| Compound | Symmetry | System | Method | Remark | Theoretical energy band gap [eV] | experimental value |
|---|---|---|---|---|---|---|
| CsKAuP | Ama2 | - | HSE06 | - | 1.69 | - |
| ZnCd4SeTe4 | I-4m2 | -2.25% biaxial strain in the (001) plane, other dimensions held | r²SCAN+SOC | - | 0.93 | - |
| scandium tantalum carbide (ScTaC2) | R3m | - | sX-LDA | - | 0.00 | - |
| gold aluminum selenide (AuAlSe2) | P42/m | - | evGW@r²SCAN | - | 4.53 | - |
| Zn2Li2RbCsO4 | C222 | +1% uniaxial strain along [001] | HSE06 | - | 3.98 | - |
| strontium gold silicide (SrAuSi) | I-4m2 | - | HSE12s | - | 0.00 | - |
| aluminum selenide (AlSe) | C2/m | - | rev-vdW-DF2 | - | 1.27 | - |
| lutetium copper oxide (LuCuO2) | P63/mmc | - | LAK | - | 2.88 | - |
| Ca4PbO5 | I4/m | - | HSE06 | doubtful: the cell's symmetry or starting geometry may have kept it from a lower structure | 3.48 | - |
| Ag-Mg compound AgMg5 | P-62m | - | PBEsol | - | 0.00 | - |
| WSSe | R3m | - | LDA | - | 0.78 | WSSe (R3m): optical gap 1.77 eV (film, 1 layer, 295 K, micro-photoluminescence peak) |
| SrTiO3 | P21/m | - | HSE06 | - | 5.79 | SrTiO3 (cubic perovskite): band gap 3.3 eV (stated as direct at zone centre) |
| NbLi3SeTe3 | R3m | - | WC | - | 0.36 | - |
| MgZnSe2 | R3m | at 6 GPa | DD-r²SCANH | - | 3.66 | - |
| Hf-Zr-Ga-Al compound HfZr2Ga3Al6 | Fmmm | - | HISS | - | 0.00 | - |
| InMoOCl4 | C2 | - | HSE06 | - | 1.25 | - |